DFT results

We ran MACE-MPA-0 (machine-learned potential) on a neutral H interstitial in MgZn7O8 (P3m1) (48-atom cell, from the pure elements) and found that its formation energy is 0.88 eV.

We ran DFT (PBE) on neutral H at an interstitial site in A15 SbTa₃ (simulation box of 32 atoms) and found that its largest shift of a host atom is 0.061 Å.

When monoclinic PdSSe(001) surface (No. 14) (thickness t = 5.7 Å) is calculated with DFT (PBEsol), the work function is 4.86 eV.

When monoclinic NaSb (sodium antimonide) (No. 14) is calculated with DFT (PBEsol), the shortest distance between two atoms is 2.861 Å.

When fcc Ca (Fm-3m) is calculated with DFT (PBE), the volume is 42.2 Å³/atom. Measurements on it find a volume of 43.63 Å³/atom (299 K, diffraction).

We ran WC on monoclinic GeO₈SnZr₂ (No. 10) (remark: doubtful: it includes the strain energy of another functional's geometry) and found that its formation energy is -2.56 eV/atom.

We ran r²SCAN+rVV10 on tetragonal MoWSe₆ (molybdenum tungsten selenide) (No. 103) (remark: doubtful: it includes the strain energy of another functional's geometry) and found that its energy of mixing from WSe3 and MoSe3 in the P4/ncc structure is -1.008 meV/atom.

When Se substituting for Br (site 2 of 2) in CsBrF4 (C2/m) (1 in 4) is calculated with rev-vdW-DF2 (remark: doubtful: it includes the strain energy of another functional's geometry), the substitution energy is -1.35 eV.

When a neutral Mn vacancy (site 2 of 2) in cubic MnCr₂O₄ (manganese(II) chromite) (No. 216) (simulation box of 28 atoms) is calculated with DFT (PBEsol), the mean outward shift of the defect site's first shell of neighbours is 0.104 Å and the largest shift of a host atom is 0.104 Å.

When W-site Sc in a sheet of WTe₂ (tungsten(IV) telluride) (1 out of 12) is calculated with DFT (PBE) (remark: doubtful), the net spin moment of the cell is 0.497 μB and the largest spin moment on one atom is 0.065 μB.

When triclinic GeS₄Se₄Si₃ (No. 1) is calculated with DFT-LDA, the mean electron effective mass is 0.64 m_e.

When a nanosheet of BN (boron nitride) is calculated with PBE0+D4, the ionization energy is 6.97 eV.

We ran DFT (PBE) on the (100) surface of Hf5NbN6 (C2/m) (14.2 Å film) and found that its density of states within about 0.2 eV of the Fermi level is 0.475 states/eV per atom.

We ran DFT (PBE) on a neutral Te vacancy in rhombohedral PtTe (platinum telluride) (No. 166) (28-site supercell, μ_Pt at the Pt-rich limit) (remark: doubtful: it includes the strain energy of another functional's geometry) and found that its formation energy is 1.42 eV.

We ran DFT (r2SCAN) on tetragonal CaS₂Se₂Sn₃ (No. 123) (remark: doubtful: the cell and its end members may not have kept one structure) and found that its energy of mixing from CaSn3Se4 and CaSn3S4 in the Pm-3m structure is 17.80 meV/atom.

When the (010) surface of TaVO5 (P21/m) (9.3 Å film) is calculated with LDA+U, the electron affinity is 5.18 eV.